DFT results

- NbTi3Si4 (Pmmm), under +1% of biaxial strain in the (001) plane (on the ordered crystal's own axes): PBEsol density of states within about 0.4 eV of the Fermi level 0.606 states/eV per atom
- hexagonal Na3Sb (P63/mmc), (0001) surface, 9.5 Å film: WC calculated smallest direct gap 0.645 eV [experiment: Na3Sb (hexagonal, Na3As type, P63/mmc): band gap 1.1 eV (n-type)]
- monoclinic CoAl6 intermetallic (C2/m), (001) face, 6.3 Å thick layer: r2SCAN density of states within about 0.2 eV of the Fermi level 0.502 states/eV per atom
- Cs2ZrPAs (Immm), (010) surface, 5.3 Å film: RPBE work function 2.38 eV
- yttrium scandium indium nitride Y3Sc2InN6, (010) slab, ~7 Å thick ({110} of the parent tetragonal lattice), outermost Y replaced by Al: AM05 (remark: doubtful: the gap is so narrow that the bands may be crossed or inverted) calculated band gap 0.11 eV
- monoclinic In4Al2As5Sb (Cm), neutral Sb_{As} (site 4 of 5), periodic cell with 36 atoms: r2SCAN mean outward shift of the defect site's first shell of neighbours 0.133 Å, largest shift of a host atom 0.156 Å
- hexagonal NbCo3 intermetallic (P6_3/mmc), (0001) face, 8.3 Å thick layer: PBE density of states within about 0.2 eV of the Fermi level 1.810 states/eV per atom
- Cd3Zn3S5Se (P3m1), neutral Cd vacancy (site 1 of 3), 36-atom cell, from the pure elements: LDA (remark: doubtful: it includes the strain energy of another functional's geometry) formation energy 3.99 eV
- (100)-oriented orthorhombic cobalt platinum germanide CoPtGe2 surface (Pmn2_1), 5.4 Å thick layer: PBE work function 4.65 eV
- C15 CaNi2, Sr_{Ca}, substituted fraction x = 1/8: PBEsol lattice constant a 7.094 Å, mean distance from the doped site to its 16 nearest neighbours 3.004 Å, change in volume per atom 1.015 %
- (110)-oriented chalcopyrite MgSnAs2 surface, 4.3 Å thick layer: PBE+D3 (remark: doubtful: it includes the strain energy of another functional's geometry) surface energy 0.64 J/m²
- orthorhombic In2B2AsP3 (Fmm2): MACE-MPA-0 (machine-learned potential) (remark: doubtful: it relaxed to a cell whose proportions differ from the given one's by over 8%) longitudinal speed of sound in a polycrystal 4.699 km/s, transverse speed of sound in a polycrystal 2.155 km/s, elastic Debye temperature 272.6 K
- Na4SrCaV8O24 (P422): PET-OMAD-S+D3(BJ) (machine-learned potential) transverse speed of sound in a polycrystal 2.912 km/s, elastic Debye temperature 402.4 K
- 3R-molybdenum(IV) telluride, isolated sheet, thickness 1 layer: rev-vdW-DF2 calculated smallest direct gap 1.102 eV [experiment: bulk MoTe2 (P63/mmc): smallest direct gap 1.06 eV (spectroscopic ellipsometry)]
- (100)-oriented orthorhombic Al3PSb2 surface (Imm2), 4.2 Å thick layer: PBEsol surface energy 0.58 J/m²
- (100)-oriented orthorhombic Si5C surface (Imm2), 7.1 Å thick layer: PBEsol surface energy 1.41 J/m²
- tetragonal FeCo3PtNi3 intermetallic (P-4m2), Cu_{Co} (next to 4 Co, 4 Ni and 4 Pt), substituted fraction x = 1/12: LDA density of states within about 0.4 eV of the Fermi level 1.157 states/eV per atom, spin polarisation near the Fermi level -48.07 %, net spin moment of the cell 37.26 μB, largest spin moment on one atom 2.595 μB
- tetragonal cobalt distannide (CoSn2) (I4/mcm), (101) face, 4.1 Å thick layer: PBEsol work function 4.48 eV
- wurtzite AlN (P63mc), (10-10) surface, 13.5 Å film: vdW-DF-cx (remark: doubtful: it includes the strain energy of another functional's geometry) surface energy 2.74 J/m²
- (101)-oriented gamma titanium monoaluminide surface, 9.2 Å thick layer: MEAM (force field) surface energy 1.47 J/m²
- cubic calcium difluoride, neutral V_{Ca}, supercell size: 24 atoms, chemical potential limit: F-rich: PBE+rVV10L (remark: doubtful: it includes the strain energy of another functional's geometry) formation energy 1.92 eV
- Zn5S4Se (R3m), (11-20) surface, 5.8 Å film: PW91 ionization potential 6.05 eV
- copper (Cu), (0001) slab, roughly 8 Å in thickness, outermost Cu sites occupied by Ru: PBE work function 5.52 eV
- fluorite-type niobium dihydride, C_{H}, substituted fraction x = 1/16: PBE density of states within about 0.4 eV of the Fermi level 0.422 states/eV per atom
- SiC (P3m1), (11-20) surface, 4.6 Å film: optB88-vdW (remark: doubtful: it includes the strain energy of another functional's geometry) surface energy 2.83 J/m² [experiment: SiC (hexagonal, P63mc): mean surface energy 3 J/m²]
- (11-20)-oriented wurtzite gallium monophosphide surface, 5.7 Å thick layer: WC calculated band gap 1.07 eV [experiment: GaP (P63mc): band gap 2.19 eV (nanostructure, film, 10 K, photoluminescence excitation)]
- orthorhombic Al3BN4 (Cmc2_1), Fe_{Al} (site 2 of 2), substituted fraction x = 1/18: LDA calculated gap between filled and empty levels 0.421 eV
- α-GeTe (R3m): PBEsol formation energy -0.10 eV per atom [experiment: formation enthalpy -0.173 eV/atom (298 K)]
- hexagonal TaCr2 intermetallic (P6_3/mmc), (10-10) face, 12.6 Å thick layer: PBEsol (remark: doubtful) density of states within about 0.2 eV of the Fermi level 1.146 states/eV per atom
- CaIrO3 (Cmcm), Ta substituting for Ir, 1 in 6: PBEsol (remark: doubtful) net spin moment of the cell 1.724 μB
- bunsenite (nickelous oxide), (001) face, 4.2 Å thick layer: RPBE (remark: not the ground state) work function 4.01 eV [experiment: NiO (Fm-3m): work function 4.87 eV (Richardson constant A = 9.1e-2 A/cm2/K2, thermionic emission)]
- triclinic ordered Sn1.5SiGe0.5C2 (P1): PBE hole mass (harmonic mean over directions) 0.226 m_e, energy of mixing from Si5C4Ge and Sn5C4Ge in the I-4 structure 33.77 meV/atom